Simulation summary

BeZn (space group R-3m) / PBEsol / average volume per atom: 10.9 Å³ per atom
CaY₂Te₂Se₂ (space group P2/m) / r²SCAN / average volume per atom: 31.9 Å³ per atom
AuInSn (space group R-3m) / PBEsol / average volume per atom: 24.0 Å³ per atom
KRbNO₈Br (space group F222) / MACE-MPA-0 (machine-learned potential) / average volume per atom: 18.1 Å³ per atom
SiC (space group Iba2) / PBE / average volume per atom: 10.2 Å³ per atom; vs measured: SiC (24-layer polytype, R3m): volume = 10.37 Å³/atom (diffraction)
In₂Ga₄SeS₅ (space group Cm) / SevenNet-l3i5+D3(BJ) (machine-learned potential) / average volume per atom: 23.8 Å³ per atom
CuAu-ordered GaAlAs2 (space group P-4m2) / LDA / average volume per atom: 22.4 Å³ per atom
Li2BaSrB6S12 (space group P1) / PBE / average volume per atom: 22.5 Å³ per atom
cesium antimony bromide (space group P-3m1) / PBEsol / average volume per atom: 36.7 Å³ per atom; vs measured: volume = 37.80 Å³/atom (diffraction)
Co₃Ge₂SeS (space group R3m) / WC / average volume per atom: 14.0 Å³ per atom
Z phase (NbCrN) / PBEsol / average volume per atom: 10.9 Å³ per atom; vs measured: volume = 11.36 Å³/atom (diffraction)
BaSrZr₂O₆ (space group R3m) / SevenNet-l3i5 (machine-learned potential) / average volume per atom: 15.1 Å³ per atom
ordered Cd₀.₅Zn₀.₅O (space group Pmc2₁) / PBE / average volume per atom: 14.6 Å³ per atom
ScZnInO₄ (space group R3m) / SevenNet-l3i5 (machine-learned potential) / average volume per atom: 13.1 Å³ per atom
Pb₂MoWO₈ (space group I-4) / PET-OMat-S (machine-learned potential) / average volume per atom: 15.6 Å³ per atom
Te₅Se (space group C2) / rVV10 / average volume per atom: 34.0 Å³ per atom
Ni3Sb (space group Pmmn) / MACE-MPA-0 (machine-learned potential) / average volume per atom: 12.9 Å³ per atom; vs measured: volume = 13.02 Å³/atom (diffraction)
orthorhombic osmium diboride / PET-MAD-S 1.6 (machine-learned potential) / average volume per atom: 9.2 Å³ per atom; vs measured: volume = 9.14 Å³/atom (diffraction)
ordered Hf₀.₇₅Zr₀.₂₅N (space group Pm-3m) / PET-OMAD-S (machine-learned potential) / average volume per atom: 11.5 Å³ per atom
GaAl₂P₂As (space group Imm2) / r²SCAN / average volume per atom: 21.2 Å³ per atom
ordered Ta₁.₅Nb₀.₅O₅ (space group Pm) / PBE / average volume per atom: 17.9 Å³ per atom
A15 triniobium aluminide (space group Pm-3n) / PW91 / average volume per atom: 17.7 Å³ per atom
ZnCdSiGeO₆ (space group R3) / PBE / average volume per atom: 9.9 Å³ per atom
In₃As₂P (space group Cmc2₁) / BLYP+D3(BJ) / average volume per atom: 28.2 Å³ per atom